DFT results

With DFT-PBEsol, we obtain for the (0001) surface of beta-Si3N4 (P63/m) (5.8 Å film) an electron affinity of 3.94 eV. In the lab, Si3N4 (amorphous) shows an electron affinity of 2.1 eV. With PET-MAD-S 1.6 (machine-learned potential), we obtain for MoW2GeSi5 (Cm, monoclinic) a G_VRH of 165.4 GPa, a Young's modulus E in the Hill approximation of 385.5 GPa, a VRH Poisson's ratio of 0.165, a longitudinal sound velocity v_l (polycrystalline) of 6.702 km s⁻¹, a S-wave velocity of the polycrystalline material of 4.243 km s⁻¹ and a Debye characteristic temperature from elastic data of 582.3 K. With DFT-PBEsol, we obtain for neutral interstitial H in Mg3TeO6 (R-3, rhombohedral) (40-atom cell) a largest displacement magnitude among host-lattice atoms of 0.385 Å. Calculations on MoW (Cmmm, orthorhombic) with DFT-PBE yield a volume of 16.0 Å^3/atom. Calculations on a neutral N vacancy (site 6 of 8) in Sn3GeSi2N8 (Pm) (28-atom cell) with DFT-PBEsol yield a computed largest energy gap near the Fermi level of 1.168 eV and a computed energy gap between occupied and unoccupied states of 0.000 eV. With DFT (r2SCAN), we obtain for the (001) surface of S (Cmmm, orthorhombic) (15.5 Å film) a workfunction of 6.07 eV. In experiments on S (Fddd), the work function is 5.4 eV. Calculations on Al2NiPt (Pmn2_1, orthorhombic) with SevenNet-0 (machine-learned potential) yield a formation energy per atom of -0.82 eV/atom. With DFT (r2SCAN), we obtain for WAsBr (Pm, monoclinic) (remark: doubtful: it includes the strain energy of another functional's geometry) a formation energy per atom of 0.00 eV/atom. With DFT (LDA), we obtain for corundum-type In2O3 (R-3c) a unit cell dimension a of 5.472 Å, a cell parameter along the c axis of 14.39 Å, a density of 7.410 g cm⁻³, an average nearest-neighbour interatomic distance of 2.114 Å and a mean interatomic distance between indium and its 6 nearest neighbouring atoms of 2.177 Å. Measurements on it find a = 5.483, c = 14.493 Å (powder XRD) and a density of 7.31 g/cm³ (corundum type, calculated from cell). Calculations on the (001) surface of Ir2Co (C2/c, monoclinic) (4.3 Å film) with DFT (r2SCAN) (remark: doubtful: it includes the strain energy of another functional's geometry) yield a surface energy γ of 2.17 J m⁻². With DFT-PBEsol, we obtain for the (110) surface of bcc Fe (Im-3m) (13.8 Å film) a net magnetization of 2.23 μ_B/atom. Calculations on the neutral N vacancy (site 3 of 3) in Ti6CN5 (P-1, triclinic) (24-atom cell, from the pure elements) with PET-MAD-S 1.6 (machine-learned potential) yield a formation energy of 2.91 eV. Calculations on In5AlY2 (I4/mmm, tetragonal) with DFT (r2SCAN) yield a B_0 of 62 GPa. Calculations on the (110) surface of Na2PS3 (C2/m, monoclinic) (11.1 Å film) with DFT-PBEsol yield an electron affinity of 2.18 eV. Calculations on the (110) surface of chalcopyrite GaAgSe2 (I-42d, tetragonal) (6.4 Å film) with HSE06@PBE yield a computed E_g^dir of 2.422 eV. Experimentally, bulk GaAgSe2 (chalcopyrite, I-42d) has a band gap of 1.85 eV. With DFT-PBE, we obtain for neutral interstitial H in MoSiC2 (P6_3mc, hexagonal) (32-atom cell, from the pure elements) a formation energy of 0.06 eV. With DFT-PBEsol, we obtain for the (100) surface of NiRhAs (P4/nmm, tetragonal) (8.9 Å film) a surface energy γ of 1.77 J m⁻². With DFT (LDA), we obtain for the (11-20) surface of AlGaPSb (R3m, rhombohedral) (6.2 Å film) a valence band maximum below the vacuum level of 5.25 eV. Calculations on Mn on the Ru site in RuGeS (Pmn2_1, orthorhombic) (25% Mn) with DFT (r2SCAN) yield a unit cell dimension a of 3.018 Å, a lattice constant b of 5.282 Å, a cell parameter along the c axis of 6.079 Å, a mean dopant–neighbour distance over the 6 closest atoms of 2.445 Å and a per-atom volume change ΔV/V_0 of 1.325 %. Calculations on Ge on the Ga site (9-fold site) in Ga6Mn2Zr3 (Pmmn, orthorhombic) (8.33% Ge) with DFT-PBEsol yield a DOS within ~0.4 eV of E_F of 0.510 states/eV per atom, a near-E_F spin polarization of 5.30 %, a net spin magnetization integrated over the cell of 6.986 Bohr magnetons and a largest local spin magnetic moment μ_spin of 2.021 Bohr magnetons. Calculations on the (001) surface of MoO2 (Fd-3m) (4.1 Å film) with LDA+U yield a workfunction of 5.38 eV. In the lab, MoO2 (P21/c) shows a work function of 5.9 eV (photoemission spectroscopy). With DFT-PBEsol, we obtain for the (110) surface of beta-AlLi (Fd-3m, cubic) (11.2 Å film) a surface energy γ of 0.82 J m⁻². With DFT (LDA), we obtain for the (100) surface of IrSbS (Pmn2_1, orthorhombic) (7.7 Å film) a workfunction of 5.17 eV. Calculations on the (0001) surface of GaInO3 (R-3, rhombohedral) (14.3 Å film) with PBE0@PBE yield a computed E_g^dir of 3.782 eV. As measured, bulk GaInO3 (β-Ga2O3 type, C2/m) has a band gap of 3.3 eV (approximate).